{"formula": "GaInO5Zn2", "sg": "P6_3/mmc", "xc": "DD-RSH-CAM with spin-orbit coupling", "theoretical band-gap energy [eV]": 4.48, "measured": "band gap = 3.23 eV (powder, optical gap)"}
{"formula": "BaSnO3", "sg": "P63/mmc", "xc": "HSE", "theoretical min. direct gap [eV]": 3.52, "theoretical band-gap energy (incl. SOC) [eV]": 3.52, "measured": "BaSnO3 (cubic perovskite, Pm-3m): smallest direct gap = 3.1 eV (single crystal, optical transmission); BaSnO3 (perovskite, Pm-3m): band gap = 3.1 eV"}
{"formula": "IrS6Y3", "sg": "Ia-3", "xc": "HSE", "theoretical min. direct gap [eV]": 1.76}
{"formula": "Ba5F12K2", "sg": "R-3m", "xc": "HSE", "theoretical band-gap energy [eV]": 7.68}
{"formula": "Be2Cu3Ga3Te8(111)", "sg": "P-4", "xc": "r2SCAN+rVV10", "remark": "may be polar", "surface energy σ [J/m2]": 0.63}
{"formula": "Ti3Te2O12", "sg": "P321", "xc": "r²SCAN", "E_form [eV/atom]": -2.17}
{"formula": "Mg16ThSi7O32", "sg": "I-42m", "xc": "r2SCAN0", "net magnetic moment μ [Bohr magnetons per atom]": 0.00}
{"formula": "Hf7S24Sb4TaTl3", "sg": "P312", "xc": "r²SCAN", "theoretical density [g/cm3]": 4.90, "atomization energy per atom [eV/atom]": 4.78}
{"formula": "C2MoTa(10-10)", "sg": "P6_3/mmc", "xc": "r²SCAN", "surface energy σ [J/m2]": 2.39}
{"formula": "In2Pt2Sc(113)", "sg": "Pmmn", "xc": "r²SCAN", "surface energy σ [J/m2]": 1.16}
{"formula": "Ag32AuF40Li7", "sg": "P2", "xc": "r²SCAN", "net magnetic moment μ [Bohr magnetons per atom]": 0.00}
{"formula": "C2KSb", "sg": "Cmcm", "xc": "r²SCAN", "E_form [eV/atom]": -0.25}
{"formula": "Ca7Co4N12Na5", "sg": "C2", "xc": "r²SCAN", "bulk modulus K [GPa]": 73}
{"formula": "Nb7O40PtTa7W(001)", "sg": "Cm", "xc": "r²SCAN", "remark": "may be polar", "surface energy σ [J/m2]": 0.89}
{"formula": "LiN5Ta3Ti", "sg": "C2/m", "case": "oxygen dissolved at low concentration", "xc": "r²SCAN", "E_sol(O_N) [eV]": -5.30, "solution energy of O on the N site at saturation [eV]": -0.24, "misfit volume of substitutional oxygen on the nitrogen sublattice [Å^3]": -0.8}
{"formula": "O10ScTaTi2Zn2", "sg": "Pmmn", "xc": "r²SCAN", "net magnetic moment μ [Bohr magnetons per atom]": 0.00}
{"formula": "Al6Cu10Te16Ti", "sg": "I-43m", "xc": "HSE", "theoretical min. direct gap [eV]": 2.08}
{"formula": "beryllium telluride(11-20)", "sg": "P6_3mc", "xc": "r2SCAN+rVV10", "electron affinity Eea calculated with a semilocal XC functional [eV]": 2.86, "semilocal ionisation potential IP = E_vac − EV [eV]": 5.36}
{"formula": "delafossite CuAlO2", "sg": "R-3m", "xc": "r²SCAN", "net magnetic moment μ [Bohr magnetons per atom]": 0.00}
{"formula": "C8Mo3Ta4", "sg": "I4/mmm", "xc": "r²SCAN", "bulk modulus K [GPa]": 303}
{"formula": "CuCrO4", "sg": "P-1", "case": "(010) surface", "xc": "r2SCAN+U+rVV10", "surface energy σ [J/m2]": 0.46}
{"formula": "AsKNa3Nb2O12Sb", "sg": "C2/m", "xc": "r²SCAN", "theoretical density [g/cm3]": 4.24, "atomization energy per atom [eV/atom]": 4.97}
{"formula": "AlO3Sb", "sg": "R-3", "xc": "HSE", "theoretical band-gap energy [eV]": 3.90}
{"formula": "Ruddlesden–Popper Cl2Cs2I2Sn", "case": "interstitial hydrogen atom (H(i))", "xc": "r2SCAN+rVV10, against HSE06's band edges", "EC − ED [eV]": 1.20, "acceptor charge transition level referenced to the VBM [eV]": 0.82, "ionisation energy of the defect's deepest level with respect to the closer band edge [eV]": 0.82}
{"formula": "Ga3Sc", "sg": "I4/mmm", "xc": "r²SCAN", "atomic volume [Å³ per atom]": 17.1, "measured": "Ga3Sc (Pm-3m): volume = 17.17 Å³/atom (diffraction)"}
{"formula": "GeLi2S4Zn", "sg": "Pmn2_1", "xc": "r²SCAN", "self-trapping energy EST of a hole [eV]": 0.19, "depth of the hole polaron level [eV]": 0.88}
{"formula": "In2Ru4Ta3(001)", "sg": "I4/mmm", "xc": "r²SCAN", "surface energy σ [J/m2]": 0.53}
{"formula": "cubic magnesium stannide", "xc": "r²SCAN", "E_form [eV/atom]": -0.26, "measured": "formation enthalpy = -74 kJ/mol (fluorite structure, relative to gray tin)"}
{"formula": "ZrTaC2", "sg": "R-3m", "case": "(10-14) surface", "xc": "r²SCAN", "work function [eV]": 3.44}
{"formula": "B82 InNi2", "xc": "GGA-PBEsol", "theoretical density [g/cm3]": 9.56, "formation energy with respect to competing phases [meV/atom]": 99, "DOS at the Fermi level [per eV per atom]": 0.53}
{"formula": "BaSe5Si2", "sg": "I-42d", "xc": "HSE", "theoretical band-gap energy [eV]": 3.02}
{"formula": "S2Sb2Se", "sg": "R-3m", "xc": "r2SCAN+D4", "net magnetic moment μ [Bohr magnetons per atom]": 0.00}